Calculated properties

## 2H-NbS2, uniaxially strained by +1% along [11-20]
HISS results
electronic DOS in a window of about ±0.2 eV centered on the Fermi energy: 0.760 states/eV per atom

## CaLa2Ga3 in P4/mmm, uniaxially strained by -2.4% along [001]
BEEF-vdW results
electronic DOS in a window of about ±0.2 eV centered on the Fermi energy: 0.737 states/eV per atom
ΔE vs. the undeformed cell: 1.481 meV/atom
longitudinal stress in uniaxial tension (+) or compression (−): -0.952 GPa

## Si2CGe in Fmm2, -2.4% uniaxial strain along [001]
r2SCAN+D3(BJ) results
electronic DOS in a window of about ±0.2 eV centered on the Fermi energy: 0.029 states/eV per atom

## Mo2TiSi3 in Amm2
r2SCAN+SOC results
electronic DOS in a window of about ±0.2 eV centered on the Fermi energy: 0.137 states/eV per atom

## TaSnS2Se2 in P3m1
r2SCAN+rVV10 results
electronic DOS in a window of about ±0.2 eV centered on the Fermi energy: 0.488 states/eV per atom

## Ca2AsSb2 in Immm
optB86b-vdW results
electronic DOS in a window of about ±0.2 eV centered on the Fermi energy: 0.278 states/eV per atom

## Zr3MoIn2C2 in P3m1
DFT (LDA) results
electronic DOS in a window of about ±0.2 eV centered on the Fermi energy: 0.384 states/eV per atom

## TiPtCu4 in F-43m
DFT-r2SCAN results
electronic DOS in a window of about ±0.2 eV centered on the Fermi energy: 0.376 states/eV per atom

## Nb3VZn2C2 in P3m1
MS-B86bl results
electronic DOS in a window of about ±0.2 eV centered on the Fermi energy: 0.438 states/eV per atom

## Ir
DFT (LDA) results
electronic DOS in a window of about ±0.2 eV centered on the Fermi energy: 0.918 states/eV per atom
average electron speed at the Fermi level: 7.885 10⁵ m/s
ħω_p (directional average): 10.64 eV
⟨ρλ⟩ (orientational average): 3.699 10⁻¹⁶ Ω m²
experiment: Ir (Fm-3m): product of resistivity and mean free path 3.8 10⁻¹⁶ Ω m² (film, 295 K, by Fuchs' model, Fuchs-Sondheimer fit of resistivity against thickness)

## TiCo2Pt in P4/mmm
PBEsol+SOC results
electronic DOS in a window of about ±0.2 eV centered on the Fermi energy: 0.907 states/eV per atom
largest single-site spin moment (m_max): 1.067 μ_B
maximum magnitude of the site-projected orbital moment: 0.064 μ_B

## ZnNiGaAl in P4mm
DFT-HSE06 results
electronic DOS in a window of about ±0.2 eV centered on the Fermi energy: 0.231 states/eV per atom
average electron speed at the Fermi level: 9.280 10⁵ m/s

## Ag2Al in C2/m
DFT-r2SCAN results
electronic DOS in a window of about ±0.2 eV centered on the Fermi energy: 0.280 states/eV per atom

## Ti3InC in Cmmm, at the lattice parameters of Ti3InN
DFT (LDA) results
electronic DOS in a window of about ±0.2 eV centered on the Fermi energy: 0.524 states/eV per atom

## MgCu2Zn4 in I4/mmm
vdW-DF2 results
electronic DOS in a window of about ±0.2 eV centered on the Fermi energy: 0.326 states/eV per atom

## Mn2PtGe in P4/mmm, uniaxially strained by -2.4% along [100]
optB86b-vdW+SOC results
electronic DOS in a window of about ±0.2 eV centered on the Fermi energy: 0.817 states/eV per atom
largest single-site spin moment (m_max): 3.052 μ_B
maximum magnitude of the site-projected orbital moment: 0.039 μ_B

## Cu3C in P6322
vdW-DF-C09 results
electronic DOS in a window of about ±0.2 eV centered on the Fermi energy: 0.660 states/eV per atom
Hill-averaged shear modulus G_H: 22.51 GPa
polycrystalline Young's modulus (Hill): 64.66 GPa
c11: 210.5 GPa
c12: 178.5 GPa
c13: 141.6 GPa

## TaMo5 in P2/m
LDA (VWN) results
electronic DOS in a window of about ±0.2 eV centered on the Fermi energy: 0.512 states/eV per atom

## K2CdF6 in Fm-3m, at the lattice parameters of Rb2CdF6
rSCAN results
remark: doubtful: a missing or small moment may come from starting with too little spin, or none
electronic DOS in a window of about ±0.2 eV centered on the Fermi energy: 0.979 states/eV per atom

## ScIr3 in Pm-3m, on the lattice of TiIr3
mBEEF results
electronic DOS in a window of about ±0.2 eV centered on the Fermi energy: 0.923 states/eV per atom
average electron speed at the Fermi level: 4.381 10⁵ m/s

## TiCu2Al in Fm-3m, +3% uniaxial strain along [110], other dimensions held
vdW-DF2 results
electronic DOS in a window of about ±0.2 eV centered on the Fermi energy: 0.505 states/eV per atom
average electron speed at the Fermi level: 4.255 10⁵ m/s
ΔE vs. the undeformed cell: 7.356 meV/atom
longitudinal stress in uniaxial tension (+) or compression (−): 5.384 GPa

## BaAg2GaGe in I4mm
MS0 results
electronic DOS in a window of about ±0.2 eV centered on the Fermi energy: 0.411 states/eV per atom

## Nb3Mo3RuCu in Pmm2
DFT-HSE06 results
electronic DOS in a window of about ±0.2 eV centered on the Fermi energy: 0.585 states/eV per atom

## ZrAuIn in P63mc
DFT-PBEsol results
electronic DOS in a window of about ±0.2 eV centered on the Fermi energy: 0.322 states/eV per atom
Hill-averaged shear modulus G_H: 54.21 GPa
polycrystalline Young's modulus (Hill): 140.1 GPa
c11: 217.9 GPa
c12: 112.0 GPa
c13: 70.81 GPa